DFT results

formula & space group & system & method & remark & calculated band gap E_g [eV] & observed \\
\hline
CaMn3V4O12 & C2/m & - & r2SCAN+U & - & 0.00 & - \\
rhombohedral Cs3CI2 & R-3c & - & DFT-HSE06 & - & 3.23 & - \\
pyrochlore AgSbO3 & - & - & r2SCANh & - & 1.93 & band gap = 2.3 eV (powder, spectroscopic ellipsometry) \\
cubic RbK3Na2Al2H12 & Pn-3m & - & DFT-HSE06 & - & 3.44 & - \\
rhombohedral Ge3TaSb23Se43 & R3 & - & r2SCAN+rVV10 & - & 0.95 & - \\
monoclinic Na10Ni7Al12O36 & C2/m & - & DFT-HSE06 & - & 3.20 & - \\
Rh2O3(II)-type Ga2O3 & - & - & DD-RSH-CAM with spin-orbit coupling & - & 5.44 & Ga2O3 (C2/m): band gap = 4.8 eV (approximate) \\
monoclinic Cs4LiInSn3 & Cc & start: r²SCAN & GW (G0W0 from r2SCAN) & - & 1.54 & - \\
NiAs-type RhBi & - & - & r2SCAN+rVV10 & - & 0.00 & band gap = 0 eV (B8_1, a metal, no gap) \\
beta-Mg3As2 & P-3m1 & - & DFT-r2SCAN & - & 1.42 & Mg3As2 (cubic, Ia-3): band gap = 2.6 eV \\
trigonal ZnGaAlAs2S & P3m1 & - & DFT-HSE06 & - & 1.68 & - \\
rhombohedral Zn2Co3IrS8 & R-3m & - & DFT-HSE06 & - & 1.80 & - \\
orthorhombic Sn2TcO6 & Pbcn & - & DFT-HSE06 & - & 2.86 & - \\
monoclinic Zr2MoO7 & C2/c & - & r2SCAN+rVV10 & - & 2.85 & - \\
orthorhombic Ca2LaGaS5 & Pnma & - & DFT-r2SCAN & - & 3.10 & - \\
monoclinic ordered Sr0.4Ca0.6O & P21/m & - & DFT-r2SCAN & - & 3.95 & - \\
hexagonal NbCo2P3 & P-6m2 & - & r2SCAN+rVV10 & - & 0.00 & - \\
tetragonal CuFe5N4 & P4/mmm & - & DFT-r2SCAN & - & 0.00 & - \\
trigonal TiO2 & P-31m & - & DFT-r2SCAN & - & 2.30 & TiO2 (phase not stated): band gap = 3.1 eV (298 K) \\
orthorhombic Mo3Mn6InSi2 & Immm & spin-paired calculation & DFT-r2SCAN & - & 0.00 & - \\
monoclinic LaNb2O6 & C2/m & - & DFT-r2SCAN & - & 0.00 & - \\
monoclinic K5Ag6TbCu2F32 & P2 & - & DFT-HSE06 & 4f levels left out & 3.74 & - \\
Ti2Si5 & P-4m2 & - & DFT-r2SCAN & - & 0.00 & - \\
triclinic Sn6Ge & P-1 & - & DFT-r2SCAN & - & 0.00 & - \\